How well do first-principles methods describe LaZn11 (I41/amd)?

### Density
| source | value | notes |
|---|---|---|
| expt. | 7.27 g/cm³ | BaCd11 type, X-ray density, X-ray powder diffraction |
| revTPSS | 7.75 g/cm³ | calculated |
| r2SCAN | 7.54 g/cm³ | calculated |

### Formation energy
| source | value | notes |
|---|---|---|
| expt. | -256.8 kJ/mol, or -0.2218 eV/atom | formation enthalpy, powder, 298 K, solution calorimetry in liquid tin |
| r2SCAN | -0.268 eV/atom | calculated |
| revTPSS | -0.244 eV/atom | calculated |

### Band gap
| source | value | notes |
|---|---|---|
| expt. | 0 eV | a metal, no gap |
| revTPSS | 0.00 eV | calculated |
| r2SCAN | 0.00 eV | calculated |

### Debye temperature
| source | value | notes |
|---|---|---|
| expt. | 353 K | single crystal, calorimetric, relaxation calorimetry |
| r2SCAN | 363 K | calculated |